Computed values

| crystal | symmetry | case | functional | remark | result | measured |
|---|---|---|---|---|---|---|
| Heusler YPd2In | - | - | hybrid DFT (HSE06) | - | calculated VBM–CBM gap 0.0 eV | - |
| Nb5Mo | Cmmm, no. 65 | - | DFT (PBEsol) | - | mean atomic volume 17 Å^3/atom | - |
| Mo2S3Se | P3m1, no. 156 | - | revM11 | - | calculated VBM–CBM gap 5.2 eV | Mo2S3Se (alloy, P63/mmc): optical gap 1.79 eV (1 layer, photoluminescence) |
| Ti2VSi2 | P4/mbm, no. 127 | - | SevenNet-0 (machine-learned potential) | - | mean atomic volume 15 Å^3/atom | - |
| ZnAg5 | P4/mmm | - | mBEEF | - | mean atomic volume 17 Å^3/atom | - |
| Ba3SnO4 | I4/mmm | - | DFT (PBEsol) | - | average DOS within approximately ±0.2 eV of the Fermi level 0.241 states/eV per atom; VRH shear modulus G 30.57 GPa; Young's modulus (Voigt–Reuss–Hill average) 80.09 GPa; C11 156.3 GPa; C12 78.69 GPa; C13 27.66 GPa | - |
| ScGaAl2N4 | Pmm2, no. 25 | - | WC | - | electron effective mass 0.51 m₀ | - |
| AlVO4 | Cmcm, no. 63 | - | TM | - | mean atomic volume 11 Å^3/atom | - |
| InGa6As7 | I-4m2, no. 119 | - | hybrid DFT (HSE06) | - | calculated VBM–CBM gap 1.1 eV | - |
| AgCuZnPbTe4 | I-4 | - | PET-MAD-S 1.6 (machine-learned potential) | - | bulk modulus B 43 GPa | - |
| Al4P2AsSb | P3m1, no. 156 | - | DFT (PBEsol) | doubtful | electron effective mass 0.36 m₀ | - |
| Hf2WSn3 | R-3m, no. 166 | - | DFT (r2SCAN) | - | ρ 11.85 g/cm3; nearest-neighbor distance averaged over all atoms 2.883 Å; cell length a 5.771 Å; cell length c 13.07 Å; ⟨d_NN⟩ (Sn site, 6-fold coordination) 2.838 Å | - |
| SnPb2SiO8 | P2/m, no. 10 | - | hybrid DFT (HSE06) | - | ⟨d_NN⟩ (Pb site, 6-fold coordination) 2.135 Å | - |
| CuGa3As2Te2 | P-4m2, no. 115 | - | SCAN+rVV10 | - | formation energy -0.3 eV per atom | - |
| BiTaS4 | I4_1/a, no. 88 | - | r²SCAN+D3(BJ)-ATM | - | orientationally averaged effective hole mass (harmonic average) 0.773 m₀ | - |
| C2H3AgClN | P2_1/m, no. 11 | at a pressure of 6 GPa | r²SCAN+D3(BJ) | - | mean atomic volume 11 Å^3/atom | - |
| Na2BiOF5 | I4mm, no. 107 | - | TASK | - | electron effective mass 1.46 m₀ | - |
| Au2Ag2SnSb | R3m | - | DFT (r2SCAN) | - | ab-plane electron-phonon resistivity at 300 K 29.38 uOhm cm; phonon-induced electrical resistivity in the c direction at 300 K 24.80 uOhm cm; λ 0.788; electronic MFP λ_e (T = 300 K) 5.359 nm | - |
| Ta2PtPd | Cmmm, no. 65 | - | DFT (r2SCAN) | - | calculated VBM–CBM gap 0.0 eV | - |
| MgZnO2 | P4/nmm | +3% uniaxial strain along [100], other dimensions held | rigid-ion Morse (force field) | - | energy relative to the unstrained structure 7.826 meV per atom; uniaxial tensile stress (negative in compression) 8.669 GPa | - |
| Zn5STe4 | R3m | +2.25% shear strain between [11-20] and [0001] | DFT (PBEsol) | - | calculated minimum direct band gap 0.488 eV | - |
| Mn5CoPt2 | I4/mmm | - | PBEsol+DMFT | - | maximum dynamically screened moment of a d shell in the paramagnetic state 2.480 μ_B; highest instantaneous on-site magnetic moment of the d electrons 2.995 μ_B | - |
| GaAlN2 | I-42d, no. 122 | biaxial ε_∥ = -1.5%, (001) plane | DFT (PBEsol) | without LO-TO splitting | highest optical phonon frequency at Γ 727 cm-1 | - |
| LiTiPdIn | F-43m, no. 216 | - | DFT (r2SCAN) | - | mean atomic volume 16 Å^3/atom | - |